DFT results

rhombohedral ordered GaP0.5Sb0.5 [R3m], under 2 GPa pressure by PBEsol+D3(BJ) (remark: doubtful) -> electronic density of states near the Fermi level (within about 0.2 eV) 0.034 states/eV per atom
tetragonal Pb2TiTaO6 [P4/mmm], +0.5% uniaxial strain parallel to [100] by DFT-PBE -> electronic density of states near the Fermi level (within about 0.2 eV) 0.304 states/eV per atom, near-E_F spin polarization 29.14 %, strain energy 0.264 meV per atom, tension-positive uniaxial stress 1.263 GPa
orthorhombic NbTi3Si2Ge2 [Pmmm], under 2.5 GPa pressure by DFT (LDA) -> electronic density of states near the Fermi level (within about 0.2 eV) 0.606 states/eV per atom
rhombohedral TaWSi2 [R-3m] by DFT-PBEsol -> electronic density of states near the Fermi level (within about 0.2 eV) 0.745 states/eV per atom, Fermi velocity averaged over the Fermi surface 4.589 10⁵ m/s
tetragonal Hf2Cr3N5 [I4/mmm] by rSCAN (remark: not the ground state) -> electronic density of states near the Fermi level (within about 0.2 eV) 0.225 states/eV per atom, near-E_F spin polarization 1.45 %, highest spin magnetic moment among all atomic sites 2.845 Bohr magnetons
orthorhombic SiC [Amm2] by DFT-r2SCAN -> electronic density of states near the Fermi level (within about 0.2 eV) 0.164 states/eV per atom
monoclinic HgZnGaSb2 [P2/m], lattice fixed to that of HgZnGaBi2 by DFT (LDA) -> electronic density of states near the Fermi level (within about 0.2 eV) 0.438 states/eV per atom
tetragonal Pb2RuTaO6 [P4/mmm], +1% uniaxial strain parallel to [001] by DFT-PBEsol -> electronic density of states near the Fermi level (within about 0.2 eV) 0.304 states/eV per atom, near-E_F spin polarization -38.22 %, highest spin magnetic moment among all atomic sites 0.708 Bohr magnetons, strain energy 1.160 meV per atom, tension-positive uniaxial stress 3.108 GPa
tetragonal HgBiAlTe4 [I-4], lattice fixed to that of HgInAlTe4 by DFT-PBEsol -> electronic density of states near the Fermi level (within about 0.2 eV) 0.111 states/eV per atom
TiHfSe4 [P-3m1] by rev-vdW-DF2 (remark: doubtful) -> electronic density of states near the Fermi level (within about 0.2 eV) 0.194 states/eV per atom
tetragonal K2ZrMoO6 [P4/mmm], under 8 GPa pressure by DFT-r2SCAN -> electronic density of states near the Fermi level (within about 0.2 eV) 0.108 states/eV per atom
CsCl-type HfPd by WC -> electronic density of states near the Fermi level (within about 0.2 eV) 0.919 states/eV per atom, Fermi velocity averaged over the Fermi surface 5.477 10⁵ m/s
HfTiSSe3, nanosheet by DFT-PBE (remark: doubtful) -> electronic density of states near the Fermi level (within about 0.2 eV) 0.119 states/eV per atom
rock-salt AlSb [Fm-3m] by DFT (LDA) -> electronic density of states near the Fermi level (within about 0.2 eV) 0.558 states/eV per atom, Fermi velocity averaged over the Fermi surface 8.904 10⁵ m/s
tetragonal FeCoNi6 [P4/mmm] by DFT-PBE -> electronic density of states near the Fermi level (within about 0.2 eV) 1.272 states/eV per atom, near-E_F spin polarization -76.69 %, highest spin magnetic moment among all atomic sites 2.873 Bohr magnetons
tetragonal RuNb2N3 [I4/mmm] by DFT-PBE -> electronic density of states near the Fermi level (within about 0.2 eV) 0.505 states/eV per atom
VN [P-62m] by DFT-r2SCAN -> electronic density of states near the Fermi level (within about 0.2 eV) 0.252 states/eV per atom
MnFeB8 [P2/m], -3% uniaxial strain along [001] by DFT-PBEsol -> electronic density of states near the Fermi level (within about 0.2 eV) 0.167 states/eV per atom, near-E_F spin polarization -12.39 %, highest spin magnetic moment among all atomic sites 0.483 Bohr magnetons
HfSnTe4, sheet by RPBE (remark: doubtful) -> electronic density of states near the Fermi level (within about 0.2 eV) 0.297 states/eV per atom
tetragonal CeCdCuO4 [I4mm], +1.5% uniaxial strain parallel to [110] by LAK -> electronic density of states near the Fermi level (within about 0.2 eV) 0.109 states/eV per atom
trigonal ReSTe [P-3m1], lattice fixed to that of WSTe by PBE+D3(BJ) -> electronic density of states near the Fermi level (within about 0.2 eV) 0.702 states/eV per atom
beta-FeB, magnetic ordering: ferromagnetic by DFT (LDA) -> electronic density of states near the Fermi level (within about 0.2 eV) 0.797 states/eV per atom, near-E_F spin polarization -78.78 %, highest spin magnetic moment among all atomic sites 1.081 Bohr magnetons [measured: FeB (Pnma): ordered moment 1.1 μB (for Fe, 4 K, magnetisation)]
hexagonal Na2AgSn [P63/mmc], +0.75% uniaxial strain parallel to [0001] by PBE+D3(BJ) -> electronic density of states near the Fermi level (within about 0.2 eV) 0.525 states/eV per atom, strain energy 0.168 meV per atom, tension-positive uniaxial stress 0.290 GPa
tetragonal HfMoSe5 [I4mm], under 2 GPa pressure by revPBE -> electronic density of states near the Fermi level (within about 0.2 eV) 0.602 states/eV per atom
orthorhombic Na4Au3 [Cmmm], ε_biax = +1% in the (001) plane by revPBE -> electronic density of states near the Fermi level (within about 0.2 eV) 0.259 states/eV per atom
VMoS2Se2 [P3m1], on the lattice of NbMoS2Se2 by PBE+D3(BJ) -> electronic density of states near the Fermi level (within about 0.2 eV) 0.288 states/eV per atom, near-E_F spin polarization -48.99 %, highest spin magnetic moment among all atomic sites 0.777 Bohr magnetons
monoclinic W2TaSi3 [Cm] by WC -> electronic density of states near the Fermi level (within about 0.2 eV) 0.474 states/eV per atom
Pt3SSe3Te2 [P3m1] by DFT (LDA) (remark: doubtful) -> electronic density of states near the Fermi level (within about 0.2 eV) 0.313 states/eV per atom
cubic PbNbO3 [Pm-3m], ε_biax = -1.2% in the (001) plane by DFT-PBE -> electronic density of states near the Fermi level (within about 0.2 eV) 0.372 states/eV per atom
trigonal GeSi4C4Sn [P3m1], (10-10)-plane biaxial strain: +2%, cell clamped out of plane by GFN1-xTB (tight binding) -> electronic density of states near the Fermi level (within about 0.2 eV) 0.195 states/eV per atom, strain energy 12.72 meV per atom, mean in-plane stress σ_∥ (positive = tensile) 6.689 GPa
simple cubic Bi by DFT-r2SCAN -> electronic density of states near the Fermi level (within about 0.2 eV) 0.527 states/eV per atom, Fermi velocity averaged over the Fermi surface 17.49 10⁵ m/s
Mn2AlB2 MAB phase, +2.4% uniaxial strain parallel to [100] by DFT-PBE -> electronic density of states near the Fermi level (within about 0.2 eV) 0.530 states/eV per atom, near-E_F spin polarization 29.85 %, highest spin magnetic moment among all atomic sites 0.405 Bohr magnetons, strain energy 5.628 meV per atom, tension-positive uniaxial stress 8.314 GPa [measured: unstrained Mn2AlB2 (Cmmm): ordered moment 0.71 μB (for Mn, 1.6 K, neutron powder diffraction)]